Simulation summary

Formula, Space group, Case, experimental value, Functional, Remark, Result
cubic NbPt3, No. 221, -, -, MACE-MPA-0 (machine-learned potential), -, shear modulus (Hill average) 75.61 GPa; Young's modulus (Hill average) 204.6 GPa; elastic constant C11 321.6 GPa; elastic constant C12 186.6 GPa; elastic constant C44 81.58 GPa; Poisson's ratio (Hill average) 0.353
W3MoSe7Te, P3m1, +1% uniaxial strain along [1-100], -, GFN1-xTB (tight binding), -, theoretical smallest direct gap 1.233 eV
tetragonal Ca2BiTaO6, No. 123, -, -, r²SCAN+rVV10, -, formation energy -2.37 eV per atom
xenotime yttrium phosphate, No. 141, -, "highest zone-centre phonon 1056 cm⁻¹ (295 K, micro-Raman)", DFT-PBEsol, without LO-TO splitting, highest zone-center phonon frequency 1031 cm⁻¹
LiAsO2, P4mm, -, -, PBE+D3(BJ), without LO-TO splitting, highest zone-center phonon frequency 596 cm⁻¹
tetragonal RuCoPt2Si8, No. 99, -, -, DFT-r2SCAN, doubtful: it includes the strain energy of another functional's geometry, formation energy -0.40 eV per atom
trigonal Cd4SSeTe2, No. 156, +1% strain applied along the [0001] axis, -, MACE-MPA-0 (machine-learned potential), -, "energy relative to the unstrained cell 0.507 meV/atom; uniaxial stress, positive in tension 0.502 GPa"
AgGaSeTe, Cc, +2.4% biaxial strain in the (001) plane, -, MACE-MPA-0 (machine-learned potential), -, "energy relative to the unstrained cell 3.813 meV/atom; mean in-plane stress, positive in tension 0.902 GPa"
mullite-type Bi2Al4O9, -, (001)-plane biaxial strain: +1%, -, DFT-PBEsol, -, "hole mass (harmonic mean over directions) 1.986 m_e; energy relative to the unstrained cell 1.433 meV/atom; mean in-plane stress, positive in tension 2.254 GPa"
Cs4SnS4, P-43m, -, -, DFT-PBEsol, -, Poisson's ratio (Hill average) 0.295; longitudinal speed of sound in a polycrystal 2.507 km/s; transverse speed of sound in a polycrystal 1.352 km/s; elastic Debye temperature 135.0 K
orthorhombic Cs2Pb2Cl3IBr2, No. 25, (001)-plane biaxial strain: -1%, -, PET-MAD-S 1.6 (machine-learned potential), -, volume 40.0 Å³ per atom
triclinic Cu2CrP2O8, No. 2, -, -, DFT-r2SCAN, -, largest spin moment on one atom 3.680 μB
tetragonal EuGaAl3, No. 119, "(001)-plane biaxial strain: +2%, cell clamped out of plane", -, DFT-PBEsol, doubtful, density of states within about 0.2 eV of the Fermi level 0.386 states/eV per atom; spin polarisation near the Fermi level 38.23 %
orthorhombic Ba2SrTi3O9, No. 65, "under uniaxial strain of -2.25% in the [001] direction, other dimensions fixed", -, MACE-MPA-0+D3(BJ) (machine-learned potential), -, "energy relative to the unstrained cell 6.686 meV/atom; uniaxial stress, positive in tension -7.886 GPa"
trigonal Ag5LiF6, No. 164, constrained to the Na5LiF6 lattice, -, DFT-r2SCAN, doubtful, density of states within about 0.4 eV of the Fermi level 0.072 states/eV per atom
trigonal MgCdCu2O4, No. 156, -, -, PET-OMat-S (machine-learned potential), -, volume 13.0 Å³ per atom
monoclinic HfZrN, No. 6, -, -, PET-OMat-S (machine-learned potential), -, shear modulus (Hill average) 102.8 GPa; Young's modulus (Hill average) 259.6 GPa; Poisson's ratio (Hill average) 0.263; longitudinal speed of sound in a polycrystal 5.674 km/s; transverse speed of sound in a polycrystal 3.219 km/s; elastic Debye temperature 424.4 K
monoclinic Mg2Cd2CaZnSe6, No. 8, -, -, r²SCAN+D3(BJ)-ATM, -, volume 27.5 Å³ per atom
cubic antimony, No. 221, at a pressure of 1 GPa, Sb (R-3m) at ambient pressure: Poisson's ratio 0.251, DFT-r2SCAN, -, Poisson's ratio (Hill average) 0.320
Sr2CaTi3O9, Cmmm, -, -, DFT (LDA), -, hole mass (harmonic mean over directions) 1.093 m_e
hexagonal Ru9Pt, No. 187, at a pressure of 1.5 GPa, -, DFT-PBE, -, density of states within about 0.2 eV of the Fermi level 0.868 states/eV per atom
orthorhombic Ti2TaNi2PdGe3, No. 38, (001)-plane biaxial strain: -1.5%, -, DFT-PBEsol, "doubtful: the average over energy may be far from the value at the Fermi level itself, and can even change the other way", density of states within about 0.2 eV of the Fermi level 0.524 states/eV per atom
tetragonal SrCeNiO4, No. 107, -, -, rVV10, doubtful: it includes the strain energy of another functional's geometry, formation energy -2.62 eV per atom
GeSi5N8, Pm, "+3% biaxial strain in the (001) plane, other dimensions held", -, PBE+D3(BJ), -, mean electron effective mass 0.50 electron masses
monoclinic NbPt2Te6, No. 12, -, -, PBE+D3(BJ), -, density 9.057 g/cm³; mean distance to the nearest neighbour 2.721 Å; lattice constant a 13.44 Å; lattice constant b 3.887 Å; lattice constant c 8.818 Å; β of the conventional cell 96.27 °
ZnSnO2, P4mm, -, -, HSE06@PBE, -, theoretical smallest direct gap 2.434 eV
TiMoNb2Co8, P3m1, -, -, SevenNet-0 (machine-learned potential), -, elastic constant C44 35.01 GPa; Poisson's ratio (Hill average) 0.393; longitudinal speed of sound in a polycrystal 5.568 km/s; transverse speed of sound in a polycrystal 2.337 km/s; elastic Debye temperature 339.2 K
α-quartz SiO2, P3221, -, volume 12.58 Å³/atom (diffraction), BKS (force field), -, volume 12.7 Å³ per atom
rhombohedral In6GaSb2As5, No. 160, -, -, PET-MAD-S 1.6 (machine-learned potential), without LO-TO splitting, highest zone-center phonon frequency 252 cm⁻¹
cubic Ba2AsTaO6, No. 225, -, -, PW91, -, formation energy -2.63 eV per atom
rhombohedral Mg2BiCl, No. 160, -, -, DFT-PBE, -, formation energy -0.57 eV per atom
Sc2AlN3, P-3m1, -, -, DFT-PBE, -, theoretical band gap 0.39 eV